Simulation summary

Within TM, Sc2Fe2CoAl in C2/m is found to have a magnetic moment per atom of 0.60 μB/atom.
Within PBEsol+DMFT, Co₄CuNiPt₄ in No. 8 (at 6 GPa) is found to have a largest screened d-shell local moment in the paramagnetic phase of 1.273 μ_B, a largest instantaneous d-shell moment m_inst of 1.773 μ_B and a mass enhancement factor of 2.547.
Within rVV10, C6H5I2N in P212121 is found to have a mh* (harmonic average over directions) of 3.622 m_0.
LiMgFeO3 in Imm2 (+1.5% uniaxial strain along [001], other dimensions held) was studied in PET-OMat-S (machine-learned potential), where its strain-induced change in total energy equals 1.583 meV/atom and its uniaxial stress (tension positive) equals 3.645 GPa.
Cd4Zn4Se7Te in P3m1 was studied in r2SCAN, where its theoretical E_gap equals 0.29 eV.
CoPtNi2Al4 in P4mm was studied in PBEsol+SOC, where its magnetic moment per atom equals 0.05 μB/atom.
AlMg₂Pd in No. 123 (-3.6% uniaxial strain along [100]) was studied in r2SCAN, where its density of states within about 0.2 eV of the Fermi energy equals 0.310 states/eV per atom, its average electron speed at the Fermi level equals 9.742 10⁵ m/s, its strain-induced change in total energy equals 1.957 meV/atom and its uniaxial stress (tension positive) equals -0.880 GPa.
NiAg2Cu4 in R3m (at 10 GPa) was studied in r2SCAN, where its magnetic moment per atom equals 0.06 μB/atom.
YHfIr2 in P4/mmm was studied in PBEsol, where its density of states within about 0.2 eV of the Fermi energy equals 0.676 states/eV per atom and its average electron speed at the Fermi level equals 4.143 10⁵ m/s.
Eu2Ta2O7 in Cmcm was studied in PBE+U, where its a-axis lattice constant equals 3.988 Å, its lattice parameter b equals 27.66 Å and its unit-cell parameter c equals 5.747 Å. In experiments on it, a = 3.954, b = 27.142, c = 5.692 Å (diffraction, on the paper's own axes).
beta-AgGaO₂ (+1% biaxial strain in the (100) plane) was studied in LDA (remark: doubtful: the gap is so narrow that the bands may be inverted), where its average electron effective mass equals 0.19 m_0.
TaZn₇ in No. 225 was studied in PET-OMAD-S (machine-learned potential), where its ΔHf equals 0.00 eV per atom.
Within PBEsol, CuO₄SnZn₂ in No. 10 is found to have a cell volume per atom of 12.8 Å³ per atom.
FeHfO₆Pb₂ in No. 225 was studied in LAK, where its magnetic moment per atom equals 0.40 μB/atom.
Within AM05, AsCuPZr₂ in No. 156 (at 7.5 GPa) is found to have a theoretical E_gap of 0.00 eV.
C₇H₆N₂S₈ in No. 5 was studied in rVV10, where its bulk modulus K equals 16 GPa.
Ni3Co3Ga2 in Pmmm (+3.6% biaxial strain in the (001) plane) was studied in CHGNet 0.3.0 (machine-learned potential), where its cell volume per atom equals 11.6 Å³ per atom.
Within rVV10, MoSe₁₀Ta₄ in No. 160 is found to have a theoretical E_gap of 0.00 eV.
La3TaS7 in Cmcm (+3% biaxial strain in the (001) plane, other dimensions held) was studied in HSE06, where its theoretical Eg (direct) equals 2.061 eV, its strain-induced change in total energy equals 18.64 meV/atom and its average in-plane normal stress (+ tensile, − compressive) equals 3.961 GPa.
Within HSEsol, Ag₂As₂AuK₃ in No. 12 (-2.4% biaxial strain in the (001) plane) is found to have a theoretical Eg (direct) of 1.313 eV.
LiYbSn in P-6m2 was studied in MACE-MPA-0 (machine-learned potential), where its Hill shear modulus equals 24.08 GPa, its VRH Young's modulus equals 59.07 GPa, its C11 equals 80.47 GPa, its C12 equals 25.34 GPa, its C13 equals 13.65 GPa and its C33 equals 62.52 GPa.
Mo₃Ti in No. 166 was studied in PBEsol, where its cell volume per atom equals 15.3 Å³ per atom.
Cd₂MgO₅Zn₂ in No. 119 (-0.8% biaxial strain in the (001) plane) was studied in PBEsol, where its strong-absorption onset (α = 10 μm⁻¹) equals 2.145 eV, its 589 nm reflectivity equals 14.41 %, its refractive index n (λ = 589 nm) equals 2.095, its k at 589 nm equals 0.461, its refractive index n (λ = 193 nm) equals 2.016 and its k at 193 nm equals 0.611.
HLuO in No. 166 was studied in r2SCAN, where its C13 equals 79.57 GPa, its C33 equals 207.6 GPa, its C44 equals 64.21 GPa, its Hill-averaged Poisson ratio equals 0.301, its vL (polycrystal) equals 4.857 km/s and its polycrystalline transverse sound velocity equals 2.590 km/s.